We ran a learned potential, on a structure that the potential relaxed and DFT didn't on VCoB4 (R-3m) and found that its volume after relaxation with a machine-learning interatomic potential instead of DFT is 7.64 Å3/atom, its energy of formation ΔE_f from a machine-learned interatomic potential at the geometry optimized with that potential rather than DFT is -0.400 eV per atom and its machine-learned force field energy above the hull of competing phases (MLFF-optimised geometry, not optimised by DFT) is 89 meV atom⁻¹. When MnAuNbS₄ (No. 8) is calculated with r2SCAN+rVV10, the formation energy is -0.6 eV per atom. We ran r2SCAN on the (01-13) surface of Nb2W3Mo4 (P-3m1) and found that its specific surface energy is 3.6 J/m2. We ran r2SCAN on dichromium phosphide (Cr₂P) (No. 58) (remark: the magnetic order is undecided) and found that its net magnetic moment μ is 0.1 μB per atom. We ran r2SCAN on Pt2Cr3O7 (P3) and found that its theoretical density is 8.64 g/cc, its energy relative to the most stable decomposition products is 65 meV atom⁻¹, its cohesive energy is 5.15 eV per atom and its electronic density of states at the Fermi level N(E_F) is 0.03 per eV per atom. When Mg2MnVO4 (Pmma) (element: V) is calculated with PBEsol+U+V, the average linear-response Hubbard U is 5.95 eV, the average metal–ligand intersite Hubbard V from linear response is 0.77 eV and the d character of the VBM (PBEsol+U+V) is 55 %. When Mn5Ga2O8 (I-42m) is calculated with r2SCAN+U, the magnetization allowing for noncollinear spins is 0.11 T and the net moment per magnetic atom from an unconstrained noncollinear calculation is 0.38 μ_B. When CoGeNS₂ (No. 7) is calculated with r2SCAN+rVV10, the atomic volume is 17 Å3/atom. We ran HSE06+D3 on Ti₈OsCu₂Te (No. 2) and found that its calculated band gap is 0.0 eV. We ran r2SCAN+rVV10 on Co₄Pd(201̄) (No. 15) and found that its specific surface energy is 2.2 J/m2. We ran r2SCAN on TiRh₄Al₃(102) (No. 123) and found that its specific surface energy is 2.2 J/m2. We ran r2SCAN+rVV10 on the (111) surface of VAs (P63/mmc) and found that its specific surface energy is 1.6 J/m2. When strontium difluoride (SrF₂) (No. 129) is calculated with r2SCAN, the theoretical density is 4.63 g/cc, the energy relative to the most stable decomposition products is 81 meV atom⁻¹ and the cohesive energy is 5.34 eV per atom. Experimentally, SrF2 (fluorite, Fm-3m) has a density of 4.24 g/cm³ and a cohesive energy of 5.29 eV per atom. We ran r2SCAN+rVV10 on CsCuGaAt₅ (No. 143) and found that its theoretical density is 6.56 g/cc and its energy relative to the most stable decomposition products is 51 meV atom⁻¹. When indium sesquiselenide (In₂Se₃) (No. 160) is calculated with r2SCAN+rVV10, the bulk elastic modulus is 35 GPa. Measurements on it find a bulk modulus of 40 GPa (3-layer polytype, powder, synchrotron XRD in diamond anvil cell). When Ru₃O₄ (No. 14) is calculated with r2SCAN, the net magnetic moment μ is 0.0 μB per atom. We ran PBEsol on Mn₃Al₂C (No. 213) and found that its atomic volume is 11 Å3/atom. When LiFe₄N₄ (No. 81) is calculated with r2SCAN, the atomic volume is 10 Å3/atom. When Cs₂MnVSe₄(101) (No. 93) is calculated with r2SCAN+rVV10, the specific surface energy is 0.5 J/m2. When caesium metaphosphate (CsPO₃) (No. 114) is calculated with r2SCAN0, the formation energy is -2.5 eV per atom. When CsPO3 (phase not stated) is measured, the formation enthalpy is -296.7 kcal/mol (298 K). When SrMg(CO₃)₂ (No. 148) is calculated with r2SCAN, the net magnetic moment μ is 0.0 μB per atom. When InGaS (P4/nmm) is calculated with r2SCAN+rVV10, the atomic volume is 22 Å3/atom. When ZrTiMn₃Si(101̄0) (No. 186) is calculated with r2SCAN, the specific surface energy is 2.0 J/m2. When ordered Ta₀.₂₅Nb₀.₇₅C (No. 65) is calculated with r2SCAN+DMFT at 600 K with a fixed double counting, the spectral weight on magnetic ions normalised to the total at the poorer edge of the DMFT energy gap, assigned 0 if there is no gap or a broad band sets it is 0.00 %. When MnCoPt (No. 164) is calculated with r2SCAN, the energy gain ΔE of the spin-spiral (SS) state vs. the lowest collinear state is 0.0 meV per magnetic atom, the spin-spiral twist rate q is 0 ° per nm, the departure from collinearity between the closest mutually rotated neighbouring moments in the spiral is 0.00 degrees and the share of the cost of twisting the spins removed by exchange frustration is 35 %. When Re₃Al(111) (No. 223) is calculated with PBEsol, the specific surface energy is 2.7 J/m2. We ran r2SCAN+D4 on a (111̄) slab of diarsenic triselenide (As₂Se₃) (No. 12) and found that its specific surface energy is 0.2 J/m2. We ran r2SCAN+U on NiPd₂O₃ (No. 131) and found that its formation energy is -0.8 eV per atom. When MgAl₂TiO₆ (No. 33) is calculated with r2SCAN, the theoretical density is 3.73 g/cc, the energy relative to the most stable decomposition products is 10 meV atom⁻¹ and the cohesive energy is 6.33 eV per atom. We ran r2SCAN on LiSm2YTe5 (P2/c) (remark: 4f moments left out) and found that its net magnetic moment μ is 0.0 μB per atom. We ran r2SCAN on Y₂Zn₂O₅ (No. 166) and found that its atomic volume is 14 Å3/atom. When V₅B₄ (No. 139) is calculated with r2SCAN, the theoretical density is 5.68 g/cc, the cohesive energy is 6.13 eV per atom and the electronic density of states at the Fermi level N(E_F) is 0.263 per eV per atom.